DFT results

formula; space group; system; theory; remark; atomic volume [Å^3/atom]; expt.
ZrPt8; #139; -; EAM (force field); -; 16.0; -
Ni2MgO4; #88; collinear AFM, moments changing sign from one (110) plane to the next; PBEsol; -; 9.8; -
cinnabar-type HgSe; -; at 2 gigapascals; rev-vdW-DF2; -; 25.0; HgSe (F-43m) at ambient pressure: volume = 28.07 Å³/atom (diffraction)
Ba2AuAg3Ge4; P-4m2; -; BEEF-vdW; -; 24.3; -
ordered Hf0.5Ti0.5O2; #65; -; PBEsol; -; 11.3; -
A15 Mo3Si; Pm-3n; -4.5% uniaxial strain along [001]; PET-OMAD-S (machine-learned potential); -; 14.0; unstrained Mo3Si (Pm-3n): volume = 14.61 Å³/atom (diffraction)
AlCoRhMn; #111; -; r2SCAN; -; 12.7; -
Li2TlCsBr4; #121; -; HSE06; -; 34.5; -
BiSn2Ag12P; #139; -; PBEsol; -; 18.0; -
Al5GaAs6; #25; -1.2% (001) biaxial strain; PBEsol; -; 22.6; -
Mo3ReS6Te2; Imm2; -; rev-vdW-DF2; -; 19.5; -
Sn5Pb4Si3; P3m1; at 1 GPa; PET-OMat-S (machine-learned potential); -; 33.5; -
SnSc3P2; #194; -; SevenNet-l3i5 (machine-learned potential); -; 20.7; -
Zn5CoZr; #123; -; PBEsol; -; 15.3; -
AuTlSe; #63; -; PET-MAD-S 1.6 (machine-learned potential); -; 29.4; -
InCu2BSe4; #40; -; PBEsol; -; 20.2; -
FeAl5V2; #65; at 10 gigapascals; PET-OMat-S (machine-learned potential); -; 13.3; -
IrZnH6; #148; -; SevenNet-l3i5 (machine-learned potential); doubtful: it relaxed to a cell whose proportions differ from the given one's by over 8%; 10.3; -
CdPt6Sc; #123; -; PBEsol; -; 15.6; -
Hf2TaS4Se2; #156; -; rev-vdW-DF2; -; 22.5; -
C4Cl3CoO4Pb; #146; -; rVV10; -; 20.0; -
GaAuO2; #194; -; r2SCAN; -; 12.1; -
Ga6AuCa; #123; +3% (001) biaxial strain; MACE-MPA-0 (machine-learned potential); -; 21.1; -
Pb3P2Se6; #147; -1% uniaxial deformation along [1-100]; PBEsol; -; 27.7; -